First-principles data

| compound | space group | case | theory | remark | calculated band-gap energy [eV] | observed |
|---|---|---|---|---|---|---|
| HfVSiGe | Pmm2 | +2.4% biaxial strain in the (001) plane | r2SCAN meta-GGA | - | 0.00 | - |
| ZrGeSi₂O₈ | C2/m | +2.4% biaxial strain in the (001) plane | GLLB-SC | - | 5.53 | - |
| Ta₂O₅ | Pmmn | +2.25% biaxial strain in the (001) plane | HSE06@PBE | - | 3.94 | unstrained Ta2O5 (Amm2): band gap = 4.0 eV (powder, diffuse reflectance) |
| Al₂BN₃ | - | two-dimensional structure | r2SCAN meta-GGA | - | 3.78 | - |
| CdZnIn₄O₈ | F-43m | -0.75% uniaxial strain along [001] | r2SCAN meta-GGA | - | 1.68 | - |
| Mn₃Ge | P6₃/mmc | - | r2SCAN meta-GGA | - | 0.00 | Mn3Ge (phase not stated): band gap = 0 eV (a metal, no gap) |
| ordered In₀.₅Ga₀.₅Te | I222 | at 3 GPa | DFT-LDA | - | 0.00 | - |
| CdTiPAs | R3m | - | GW (G0W0 from PBE) | - | 1.37 | - |
| zinc-blende InP | F-43m | - | GW (G0W0 from PBE) | - | 1.02 | band gap = 1.35 eV (cubic (-43m)) |
| ordered Cd₀.₅Zn₀.₅Se | R3m | - | HSE06 hybrid DFT | - | 1.68 | Cd0.5Zn0.5Se (alloy, F-43m): band gap = 2.1 eV (experimental value quoted from Adachi's 2009 compilation) |
| ordered Ga₀.₂₅Al₀.₇₅N | Pm | - | vdW-DF-cx | - | 3.68 | Ga0.25Al0.75N (alloy, wurtzite, P63mc): band gap = 5.25 eV (film, 300 K, deep-UV photoluminescence) |
| CoRhAl₄ | R-3m | - | DFT (PBE) | - | 0.00 | - |
| Sn3PtSe8 | P-1 | on the lattice of Sn3PtS8 | HSE06 hybrid DFT | - | 0.53 | - |
| ordered Ge₀.₅Sn₀.₅O | P4mm | - | HSE06@PBE | - | 1.64 | - |
| TaIrO₄ | Cmmm | - | revPBE | - | 0.00 | - |
| rock-salt SrSe | Fm-3m | - | HSE06@PBE | - | 3.19 | band gap = 3.81 eV (NaCl type, single crystal, 2 K, indirect, X conduction band to Gamma valence band) |
| fluorite-type MgF2 | Fm-3m | - | GW (G0W0 from PBE) | - | 10.22 | MgF2 (P42/mnm): band gap = 12.4 eV (reflectance) |
| TiCrC₂ | R-3m | +2% uniaxial strain along [11-20] | DFT (PBE) | doubtful | 0.00 | - |
| CdF₂ | Fm-3m | on the lattice of HgF2 | DFT-LDA | - | 2.69 | unstrained CdF2 (Fm-3m): band gap = 8.0 eV (approximate value) |
| TeSe2 | P43212 | +2% biaxial strain in the (110) plane, other dimensions held | HSE03 | doubtful: the step to a band edge, which was taken from another method's bands, may not hold here | 1.05 | - |
| TlSbPF | R3m | -0.75% uniaxial strain along [1-100] | DFT-LDA | doubtful: it relaxed to a cell whose proportions differ from the given one's by over 8% | 0.00 | - |
| KI | P6₃/mmc | at 1 GPa | PBE0 | - | 5.58 | KI (Fm-3m) at ambient pressure: band gap = 6.3 eV |
| quartz-type GeO₂ | - | -1.5% uniaxial strain along [1-100] | DFT (PBEsol) | - | 3.36 | unstrained GeO2 (hexagonal, quartz type, P3121): band gap = 6.6 eV |
| Rb₂TlScCl₆ | Fm-3m | - | DFT (PBEsol) | - | 3.13 | - |
| Cd4SSe2Te | P3m1 | +2% biaxial strain in the (0001) plane, other dimensions held | DFT (PBEsol) | doubtful: the gap is so narrow that the bands may be crossed or inverted | 0.02 | - |
| CoNbSe₄ | P-6m2 | -1.5% biaxial strain in the (0001) plane | DFT-LDA | - | 0.00 | - |
| BaAl2TiO6 | R32 | - | HSE06 hybrid DFT | - | 2.78 | - |
| K₂Hf₂O₅ | Pnna | -0.75% biaxial strain in the (001) plane | DFT (PBEsol) | - | 4.46 | - |
| PbRuS4 | Cmmm | - | AM05 | - | 0.00 | - |
| Mg₂CdZnO₄ | P3m1 | +6.75% shear strain between [1-100] and [0001] | PBE0@PBE | - | 3.12 | - |
| Ge₅HfN₈ | Pm | - | HSE06@PBE | - | 2.87 | - |
| MnFePt2Ni4 | C2/m | - | DFT (PBEsol) | - | 0.00 | - |